Computed values

ordered Ba₀.₅Sr₀.₅AgAs (P-3m1, No. 164); GW (G0W0@HSE06); calculated band gap 0.77 eV
CoP2 (P21/c), on the r2SCAN structure; r2SCAN+DMFT at 600 K with a fixed double counting, paramagnetic; calculated band gap 0.40 eV [measured: band gap 0.34 eV (powder, temperature dependence of resistivity)]
Rb₂Fe₂Cl₇ (C2/m, No. 12); HSE06; calculated band gap 1.25 eV
La₃CuGeSe₇ (P6₃, No. 173), using the r2SCAN-rVV10 relaxed structure; G0W0@PBE; calculated band gap 2.26 eV [measured: band gap 2.0 eV (hexagonal, approximate value)]